TaWSe3Te [P3m1, #156], (0001)-plane biaxial strain: +2.4%, cell clamped out of plane by rev-vdW-DF2 → electronic density of states near the Fermi level (within about 0.2 eV) 0.477 states/eV per atom, E(ε) − E(0) 14.81 meV atom⁻¹, mean biaxial stress (tension positive) 4.275 GPa
RuPb2GeO6 [I4/m, #87] by SevenNet-0 (machine-learned potential) → frequency of the lowest Γ-point optical mode (negative values denote imaginary frequencies) -71.36 cm^-1
Pb2SnSiGe4 [Amm2, #38] by DFT-PBE (remark: doubtful: the average over energy may be far from the value at the Fermi level itself, and can even change the other way) → electronic density of states near the Fermi level (within about 0.2 eV) 0.122 states/eV per atom
NiZnLiF6 [P-31c, #163] by PBE+U → formation energy from the elements -2.44 eV/atom
Pb8SnSi [Cm, #8] by DFT-PBE → formation energy from the elements 0.25 eV/atom
cubic ZrO2 [Fm-3m], at 6 GPa by DFT-r2SCAN → ε(0) 34.4; vs experimental value: ZrO2 (cubic, Fm-3m) at ambient pressure: static permittivity 29.3
Fe2Co3Pd3 [P-4m2] by EAM (force field) → shear modulus (VRH average) 54.04 GPa, polycrystalline Young's modulus (Hill) 147.2 GPa, elastic stiffness constant C11 212.2 GPa, elastic stiffness constant C12 162.7 GPa, elastic stiffness constant C13 157.9 GPa, elastic stiffness constant C33 215.8 GPa
FeLaO3 [R-3c, #167], ISPIN = 1 by DFT-PBE → electronic density of states near the Fermi level (within about 0.2 eV) 1.184 states/eV per atom
NaFe2Ge3O9 [P-1] by PBE+U → calculated band gap on the k-point mesh, which may exceed the true gap (0 if below 0.1 eV) 2.13 eV
Y2GaBN4 [P3m1, #156] by DFT-PBEsol → density 4.844 g/cm^3, average nearest-neighbor distance 1.880 angstrom, cell parameter a 3.440 angstrom, lattice constant c 10.52 angstrom, mean distance between the yttrium site and the 4 closest atoms 2.177 angstrom
Ti2ZrPb3O9 [Cmmm, #65], pressurized to 8 GPa by DFT-r2SCAN → maximum first-shell bond length around oxygen 2.069 angstrom, ΔV/V -4.168 %
ReSTe, two-dimensional structure by DFT-PBEsol → electronic density of states near the Fermi level (within about 0.2 eV) 0.785 states/eV per atom, in-plane ⟨Y2D⟩ 97.54 N/m
VBC [P-6m2, #187] by DFT-PBEsol → electronic density of states near the Fermi level (within about 0.2 eV) 0.659 states/eV per atom, average Fermi velocity 4.269 10⁵ m/s
L12 MnPt3 [Pm-3m, #221] by PET-OMat-S (machine-learned potential) (remark: without LO-TO splitting) → highest Γ-point phonon frequency 196 cm^-1
GeO2 [I41/amd, #141], at the lattice parameters of TiO2 by GLLB-SC → calculated bandgap 3.50 eV; vs experimental value: unstrained GeO2 (rutile, P42/mnm): band gap 4.68 eV (10 K, optical absorption)
ZrSnO4 [Cmmm], -2% biaxial strain in the (010) plane by rigid-ion Morse (force field) (remark: without LO-TO splitting) → highest Γ-point phonon frequency 946 cm^-1
InBPAs [P3m1, #156], (10-10)-plane biaxial strain: +1.6% by DFT-PBEsol → calculated bandgap 0.00 eV
CuCa2O2Cl2 [I4/mmm, #139] by DFT (LDA) → mean atomic volume 15.0 Å³ per atom; vs experimental value: volume 15.99 Å³/atom (diffraction)
Al2Ag2SeS3 [C2, #5], (001)-plane biaxial strain: +3% by DFT-PBEsol → calculated smallest direct gap 1.492 eV
PdCoGeSi [Pm, #6] by DFT-r2SCAN → formation energy from the elements -0.36 eV/atom
Ga4Se3S [P3m1, #156], under uniaxial strain of +2% in the [1-100] direction, other dimensions fixed by PBEsol+D3(BJ) → harmonic mean of the directional hole effective masses 0.215 mₑ
MoWNb2 [P2/m, #10] by DFT (LDA) → frequency of the lowest Γ-point optical mode (negative values denote imaginary frequencies) 153.2 cm^-1
MgCa2H4As2O10 [P-1, #2] by MACE-MPA-0 (machine-learned potential) → mean atomic volume 11.0 Å³ per atom
VTaO5 [Cmcm, #63], at the lattice parameters of TaNbO5 by DFT-PBE → calculated bandgap 0.15 eV